Mg2CaSb2 [P-3m1] by r2SCAN => lowest zone-centre optic mode frequency (negative when imaginary) 79.82 1/cm, mean phonon thermal conductivity κ_ph at a temperature of 300 K 5.464 W/mK, 300 K lattice thermal conductivity (LTC) transverse to the c axis 5.717 W/mK, c-axis component of the lattice thermal conductivity tensor at 300 K 4.958 W/mK, orientation-averaged phonon thermal conductivity at 300 K for isotopically pure material 5.538 W/mK; vs measured: thermal conductivity 4.55 W/(m K) (polycrystal, 295 K, laser flash)